Computed values

crystal & symmetry & case & method & remark & result & observed \\
\hline
tetragonal CuCaO$_2$ & P4/mmm, tetragonal & - & SOGGA & - & volume per atom 11.5 Å³/atom & - \\
tetragonal V$_3$HfP$_2$ & I4mm, tetragonal & +1.5% biaxial strain in the (110) plane & r2SCAN & without LO-TO splitting & highest Γ-point phonon frequency 405 cm-1 & - \\
KPrS2 & R-3m & - & HSE06 & - & net spin moment 0.50 μB per atom & - \\
rhombohedral RbN$_3$ & R-3m, rhombohedral & - & PET-MAD-S 1.6 (machine-learned potential) & without LO-TO splitting & highest Γ-point phonon frequency 2175 cm-1 & RbN3 (I4/mcm): highest zone-centre phonon = 2008 cm⁻¹ (infrared) \\
stannite SnZnCu$_2$S$_4$ & - & - & PBEsol & - & E$_f$ -0.49 eV per atom & SnZnCu2S4 (I-4): formation enthalpy = -467.6 kJ/mol \\
rhombohedral Mo$_6$W & R-3m, rhombohedral & - & PET-OMat-S (machine-learned potential) & - & Voigt–Reuss–Hill shear modulus 116.3 GPa; Young's modulus E in the Hill approximation 302.8 GPa; single-crystal elastic constant C11 402.9 GPa; single-crystal elastic constant C12 172.3 GPa; single-crystal elastic constant C13 186.7 GPa; single-crystal elastic constant C33 389.7 GPa & - \\
Hg2ZnSeTe2 & Imm2 & -2.4% uniaxial strain along [100] & PBEsol & without LO-TO splitting & highest Γ-point phonon frequency 183 cm-1 & - \\
tetragonal Ga$_2$Sr$_3$O$_6$ & I4/mmm, tetragonal & - & r2SCAN & - & calculated lowest direct bandgap 2.481 eV & - \\
hexagonal TaW$_4$N$_5$ & P-6m2, hexagonal & - & PBEsol & - & bulk modulus B$_0$ 396 GPa & - \\
trigonal Zn$_2$AuY$_3$ & P-3m1, trigonal & - & PBEsol & - & softest optical mode frequency at q = 0 (negative if unstable) 45.43 cm-1; basal-plane ρ$_e$-ph at room temperature 50.48 μΩ·cm; phonon-induced electrical resistivity in the c direction at room temperature 84.73 μΩ·cm; λ$_e$-ph 0.480; electron mean free path at room temperature 3.222 nm & - \\
cubic RhNb$_3$ & Fm-3m, cubic & - & PBEsol & doubtful & average Fermi velocity 3.450 10⁵ m/s & - \\
trigonal AlLiRb$_2$H$_6$ & P-3m1, trigonal & - & PBE0 & - & calculated E$_g$ 4.27 eV & - \\